Simulation summary

Crystal, Space group, System, Functional, Remark, Result, lab value
La2P, I4/mmm, -0.75% (001) biaxial strain, r²SCAN, -, cell volume per atom 27 Å^3/atom, -
CsLaSi2O6, P4/mmm, -, SevenNet-0 (machine-learned potential), -, cell volume per atom 11 Å^3/atom, -
Zn2Ni5Cu, I4/mmm, -, PBEsol, -, total magnetic moment per atom 0.1 μB per atom, -
Ti7PdGe4, P-3m1, -, MACE-MPA-0 (machine-learned potential), -, formation energy -0.5 eV per atom, -
FeGe2SeTe2, C2/m, -, MACE-MPA-0 (machine-learned potential), -, cell volume per atom 23 Å^3/atom, -
ordered Ga0.5Al0.5P0.5As0.5, Pmm2, -2% (001) biaxial strain, PBEsol, -, static dielectric constant κ 12, -
AgCuAl2O4, P-6m2, -, B3PW91, -, calculated Eg (direct) 3.972 eV, -
NaBiS2, R-3m, -, PET-OMat-S (machine-learned potential), -, cell volume per atom 24 Å^3/atom, -
CrAs2, C2/m, -, OFR2, -, "near-Fermi-level density of states (DOS, window half-width ≈ 0.2 eV) 0.438 states/eV per atom", -
VMn3Pd12, P4/mmm, -, PBEsol+DMFT, -, maximum dynamically screened moment of a d shell in the paramagnetic state 4.144 Bohr magnetons; maximum equal-time d-shell moment 4.220 Bohr magnetons, -
C12H10Cl2HgN2O4, P-1, -1.5% (001) biaxial strain, HSE06+D3, -, cell volume per atom 11 Å^3/atom, "unstrained C12H10Cl2HgN2O4 (P-1): volume = 11.63 Å³/atom (298 K, diffraction)"
Al4CuCoTa2, R-3m, -, SevenNet-0 (machine-learned potential), without LO-TO splitting, highest phonon wavenumber at q = 0 (without LO–TO splitting) 375 1/cm, -